Calculated properties

rev-vdW-DF2 run on α-O, pressure: 3 GPa (remark: without LO-TO splitting) finished: highest zone-center phonon = 1561 cm-1
hybrid DFT (HSE06) run on Zr2Mo3Ir (R-3m) finished: volume = 18 Å³/atom
DFT (r2SCAN) run on ordered Cs0.5Rb0.5InI2 (C2) finished: formation energy = -1.2 eV/atom
DFT-PBEsol run on Ga2O3 (R-3), pressure: 6 GPa finished: volume = 10 Å³/atom [observed: Ga2O3 (C2/m) at ambient pressure: volume 10.44 Å³/atom (273 K, diffraction)]
hybrid DFT (HSE06) run on Cs2MgPbSeS3 (Cm) finished: formation energy = -1.0 eV/atom
WC run on MoRhCu2 (P4/mmm) finished: volume = 13 Å³/atom
PET-OMat-S (machine-learned potential) run on RhPdO2 delafossite, uniaxially strained by -2% along [11-20] finished: energy relative to the unstrained cell = 2.018 meV/atom, uniaxial stress, positive in tension = -2.613 GPa
hybrid DFT (HSE06) run on Zr2VC (P-6m2) finished: formation energy = -0.3 eV/atom
DFT (LDA) run on Ti3RuAl2 (P4/mmm) finished: density of states within about 0.2 eV of the Fermi level = 1.083 states/eV per atom
DFT (r2SCAN) run on C15 TaV2, uniaxially strained by -3% along [110] finished: density of states within about 0.2 eV of the Fermi level = 1.355 states/eV per atom, uniaxial stress, positive in tension = -3.029 GPa
r2SCAN+rVV10 run on CdMg2O3 (P3m1) finished: formation energy = -2.3 eV/atom
DFT (r2SCAN) run on Al2BAs3 (I-4m2) finished: lowest optical phonon at the zone centre (negative if imaginary) = 94.25 cm⁻¹, mean lattice thermal conductivity at 300 K = 46.57 W/(m K), lattice thermal conductivity across the c axis at 300 K = 52.30 W/(m K), mean lattice thermal conductivity at 300 K with a single isotope of each element = 46.89 W/(m K)
DFT-PBEsol run on Ta2Si (I4/mcm) finished: bulk modulus = 229 GPa
DFT-PBEsol run on Sc2CuSn (P4/mmm) finished: resistivity times mean free path, ρλ (mean over directions) = 16.07 10⁻¹⁶ Ω m², resistivity times mean free path, ρλ (in the basal plane) = 12.97 10⁻¹⁶ Ω m², resistivity times mean free path, ρλ (along c) = 30.82 10⁻¹⁶ Ω m², Poisson's ratio (Hill average) = 0.338, longitudinal speed of sound in a polycrystal = 4.657 km/s, transverse speed of sound in a polycrystal = 2.301 km/s
hybrid DFT (HSE06) run on HfV2N (P4/nmm) (remark: without LO-TO splitting) finished: highest zone-center phonon = 536 cm-1
CAM-B3LYP run on CsRb2AsF6 (R3) finished: lowest optical phonon at the zone centre (negative if imaginary) = 59.52 cm⁻¹